Simulation summary

Compound	Symmetry	Case	Theory	Remark	ω_max(Γ) [cm-1]	lab value
rhombohedral RbLuTe₂	R3̄m, No. 166	-	AM05	without LO-TO splitting	145	-
Ge2SeTe	I-42d	-	PET-OMat-S (machine-learned potential)	without LO-TO splitting	159	-
hexagonal Mg₄Rh₂SnGe	P6̄m2, No. 187	-	PET-MAD-S 1.6 (machine-learned potential)	without LO-TO splitting	310	-
tetragonal Cu₃AgCl₄	I4̄2m, No. 121	-	PBEsol	without LO-TO splitting	252	-
Nb3FeRh2	P4/mmm	-	HSE03	doubtful; without LO-TO splitting	275	-
tetragonal CuIn₃N₂S₂	P4̄m2, No. 115	-	r2SCAN	without LO-TO splitting	514	-
monoclinic InAl₃Sb₂As₂	Cm, No. 8	-1.6% (010) biaxial strain	r2SCAN	without LO-TO splitting	367	-
lonsdaleite-type elemental tin	-	-0.5% (0001) biaxial strain	r2SCAN	without LO-TO splitting	194	Sn (β-Sn, I41/amd): highest zone-centre phonon = 126.6 cm⁻¹ (Γ5 mode, zero-pressure value of fit to pressure data, Raman spectroscopy)
BaZrAsPO8	Cm	-	PBEsol	without LO-TO splitting	1124	-
tetragonal ScZrZn₂	P4/mmm, No. 123	-	SevenNet-0 (machine-learned potential)	without LO-TO splitting	158	-
antiperovskite Sr₃SnO	-	+2.4% (001) biaxial strain, out-of-plane dimension fixed	PBEsol	without LO-TO splitting	247	-
cubic ordered Zn₀.₇₅Hg₀.₂₅Sn₂	Pm3̄m, No. 221	-	MACE-MPA-0 (machine-learned potential)	without LO-TO splitting	124	-
cubic RuCu₇	Fm3̄m, No. 225	-	GFN1-xTB (tight binding)	without LO-TO splitting	167	-
cubic rubidium magnesium trichloride	-	-0.5% (110) biaxial strain	PBEsol+D3	without LO-TO splitting	303	-
Sr3In2O5Se	P4/mmm	-	r2SCAN	without LO-TO splitting	706	-
Fe3Se	Cmcm	-	r2SCAN	without LO-TO splitting	267	-
tetragonal Be₂Zn₃S₄Se	I4̄m2, No. 119	-	PBE0	without LO-TO splitting	599	-
monoclinic Mg₂CdSc₆In₃	C2/m, No. 12	+2.4% (100) biaxial strain, out-of-plane dimension fixed	r2SCAN	without LO-TO splitting	275	-
Hf3TiP4	P3m1	-	PBEsol	without LO-TO splitting	404	-
rhombohedral CaCoPH	R3̄m, No. 166	-	r2SCAN	without LO-TO splitting	1654	-
tetragonal Mo₂Co₂PtNi	P4/mmm, No. 123	constrained to the Fe₂Co₂PtNi lattice	HSE06	without LO-TO splitting	304	-
tetragonal Cs₂K₂Mg₄SbAs₃	I4mm, No. 107	+1.5% (001) biaxial strain, out-of-plane dimension fixed	PBEsol	without LO-TO splitting	296	-
yuanjiangite (AuSn)	-	under uniaxial strain of +0.5% in the [0001] direction	PET-MAD-S 1.6 (machine-learned potential)	without LO-TO splitting	156	-
rhombohedral LiCaRuGa₃	R3m, No. 160	+1.5% (0001) biaxial strain	PET-OMAD-S (machine-learned potential)	without LO-TO splitting	356	-
cubic HfTiMoZn	F4̄3m, No. 216	-	PET-OMat-S (machine-learned potential)	without LO-TO splitting	209	-
CuAlTe2	I-42d	-	PBEsol	without LO-TO splitting	315	-
zinc monoxide	-	-2% (101̄0) biaxial strain	Tersoff (force field)	without LO-TO splitting	715	ZnO (P63mc): highest zone-centre phonon = 552 cm⁻¹ (the silent B1 mode, at 10 K, by inelastic neutron scattering, on a single crystal)
cubic Zn₆TiO₈	Fm3̄m, No. 225	-	r2SCAN+D3(BJ)	without LO-TO splitting	634	-
rhombohedral SrCdO₂	R3̄m, No. 166	-	r2SCAN	without LO-TO splitting	443	-
Sc2SiTe	R-3m	-	AM05	without LO-TO splitting	320	-
rhombohedral Ba₂PCl	R3̄m, No. 166	-	LDA	without LO-TO splitting	225	-
PtNi2Si3	P4/mmm	-	PET-OMat-S (machine-learned potential)	without LO-TO splitting	331	-